Simulation summary

Sc7GaN7 (Cmcm); r2SCAN; cell volume per atom: 12.0 Å³ per atom
CuNbO3 (R-3); r2SCAN; mass density: 5.97 g/cm³; E_hull (compound itself excluded from the hull): 106 meV/atom; cohesive energy Ec: 5.84 eV/atom
SiTeS (P21/c), start: r²SCAN; GW (G0W0@r2SCAN); theoretical electronic band gap: 2.81 eV
Sr6CaZr(BO3)6 (R-3); r2SCAN+rVV10; cell volume per atom: 12.5 Å³ per atom
Li8Sr (I4/mmm); r2SCAN; total magnetic moment per atom: 0.00 Bohr magnetons per atom
Li2MgCdAl2P4 (I-4); HSE06; theoretical smallest valence-to-conduction band separation at the same k-point: 2.19 eV; theoretical electronic band gap Eg with SOC included: 2.17 eV
DyAl3C3 (P63/mmc); HSE06 (remark: 4f levels left out); theoretical electronic band gap: 0.48 eV
MgTiPt2Sb2 (I-42d); r2SCAN+rVV10; theoretical electronic band gap: 0.81 eV
NaIn2SbN4 (Pmn21); r2SCAN+rVV10; cell volume per atom: 15.4 Å³ per atom
Zn2Ge3As2Te (P-4m2); HSE06; theoretical smallest valence-to-conduction band separation at the same k-point: 0.23 eV
La3Ge2Si (Pnma), (010) surface; r2SCAN (remark: on (010)); N2 dissociation barrier starting from the gas-phase molecule at the r2SCAN level: 0.00 eV
Mg2Zn7InSbTeO16 (C2221), lithium dopant on a zinc site (Li_{Zn}); the study of a defect (r2SCAN, against HSE06's band edges, with one trapped carrier's self-interaction removed); E_f(defect) at EF = (EV + EC)/2 for the most favorable chemical potentials: 1.01 eV
TaO(AsO4) (Pnma); HSE06; theoretical electronic band gap: 4.76 eV
Ni7Ga16CrS32 (C2/m); r2SCAN+rVV10; elastic shear modulus: 25 GPa; Young's modulus E: 64 GPa
Sr24MoSi7O8 (Pm); r2SCANh; maximum atomic magnetic moment μ_max: 4.17 μ_B; saturation magnetisation μ_0M_s: 0.00 T; lowest energy among non-FM spin configurations, referenced to FM: -207 meV per magnetic atom
CoNi2(001) slab (Cmcm); BEEF-vdW, on RPBE's structures; E_ads(O) from BEEF-vdW: 0.05 eV
B20 CoGe; r2SCAN; cell volume per atom: 12.1 Å³ per atom
Zn4NiS5 (I-4); HSE06; ΔEf: -0.90 eV/atom
Ca2PbO4 (Fd-3m); r2SCAN; cell volume per atom: 15.1 Å³ per atom [measured: Ca2PbO4 (Pbam): volume = 13.73 Å³/atom (diffraction)]
W4BeB4 (Amm2); r2SCAN; mass density: 14.45 g/cm³; E_hull (compound itself excluded from the hull): 19 meV/atom; cohesive energy Ec: 7.07 eV/atom; total density of states (TDOS) at EF: 0.35 per eV per atom
La12CoNi9Ir2Al12 (Pm); r2SCAN+rVV10; elastic shear modulus: 34 GPa; Young's modulus E: 88 GPa
Ti5Nb3SnO(001) slab (C2221); PBEsol; E_surf: 2.03 J/m2
K2GaAlO4 (C2); HSE06; theoretical smallest valence-to-conduction band separation at the same k-point: 4.95 eV
InGa2AlAs4 (Pmn21); r2SCAN+rVV10; mass density: 5.06 g/cm³; E_hull (compound itself excluded from the hull): 18 meV/atom; cohesive energy Ec: 3.53 eV/atom